According to DFT-HSE06, Ca₆Sn₂NF in Fm3̄m has a volume per atom of 23.6 Å³/atom. At the DFT-r2SCAN level, LaCu3B in Pm-3m shows a volume per atom of 15.2 Å³/atom. At the r2SCAN+rVV10 level, NiPtAl₂ in P4/mmm (uniaxial [001] strain of -1.6%) shows a volume per atom of 13.1 Å³/atom. According to DFT-r2SCAN, BaSrSb2O4Cl2 in Amm2 has a volume per atom of 20.0 Å³/atom. At the r2SCAN+SOC level, GeSiC in Cm shows a volume per atom of 14.2 Å³/atom. At the SevenNet-0 (machine-learned potential) level, La₃As₂O in Immm shows a volume per atom of 25.7 Å³/atom. At the r2SCAN+rVV10 level, Mg2HgZn3S6 in P3m1 shows a volume per atom of 21.3 Å³/atom. At the PET-OMat-S (machine-learned potential) level, ScCu₂Al in Fm3̄m shows a volume per atom of 14.9 Å³/atom. At the DFT-PBEsol level, Ca₂BN₂Br in R3̄m shows a volume per atom of 18.1 Å³/atom. At the GFN1-xTB (tight binding) level, Pb₆CdSTe₆ in R3m shows a volume per atom of 29.0 Å³/atom. According to DFT-r2SCAN, MgTiN₂ in Pmmn has a volume per atom of 12.0 Å³/atom. According to r2SCAN-L, KBaBi in F-43m has a volume per atom of 48.4 Å³/atom. According to HSE06+D3(BJ), ZrMo₂O₈ in C2/m has a volume per atom of 14.9 Å³/atom. Measurements on ZrMo2O8 (C2/c) find a volume of 13.00 Å³/atom (diffraction). According to r2SCAN-L, Li2PtSb in F-43m has a volume per atom of 15.9 Å³/atom. At the DFT-HSE06 level, Fr4BiAsP4 in Fmm2 shows a volume per atom of 42.2 Å³/atom. According to DFT-PBEsol, Sr₃N₂ in P3̄m1 has a volume per atom of 24.3 Å³/atom. According to MACE-MPA-0 (machine-learned potential), Zr₄Cr in R3̄m has a volume per atom of 20.8 Å³/atom. At the HISS+SOC level, PbGe5SiC in Pmm2 shows a volume per atom of 20.5 Å³/atom. According to DFT (LDA), Cu2Al3 in P-3m1 has a volume per atom of 14.2 Å³/atom. According to DFT-PBEsol, SnPbGe₄S₂Te₄ in Cm (+3% biaxial strain parallel to (001)) has a volume per atom of 26.7 Å³/atom. At the optB88-vdW level, Cu7Al in Fm-3m shows a volume per atom of 12.2 Å³/atom. According to PET-OMat-S (machine-learned potential), In₄GaPAs₄ in Imm2 (uniaxial [010] strain of -0.8%) has a volume per atom of 27.7 Å³/atom. According to DFT-PBEsol, PbO₂ in Pnnm (under an applied pressure of 1.5 GPa) has a volume per atom of 14.0 Å³/atom. In the lab, PbO2 (P42/mnm) at ambient pressure shows a volume of 13.88 Å³/atom (diffraction). According to DFT-r2SCAN, Zr₃CoAu₅Al₃ in Imm2 has a volume per atom of 17.3 Å³/atom. At the DFT (LDA) level, Ti3S2Se3Te in P3m1 shows a volume per atom of 20.3 Å³/atom. At the DFT-HSE06 level, Ba4CoCuO6 in C2/m shows a volume per atom of 17.5 Å³/atom. According to DFT-HSE06, Fe2As2O7 in C2/m (remark: doubtful: it relaxed to a cell whose proportions differ from the given one's by over 8%) has a volume per atom of 12.2 Å³/atom. At the DFT-r2SCAN level, AgCuSn in Pmc21 shows a volume per atom of 18.6 Å³/atom. According to DFT-HSE06, Hf5ZrO6 in P-6 has a volume per atom of 12.5 Å³/atom. According to DFT-PBEsol, Ca₂YS₃ in P3̄m1 has a volume per atom of 21.5 Å³/atom. According to LDA+SOC, In₄Sb₃Bi in P4̄3m (+1.5% biaxial strain parallel to (001)) has a volume per atom of 34.8 Å³/atom. According to revTPSS, Fe2CoGe in F-43m has a volume per atom of 11.2 Å³/atom.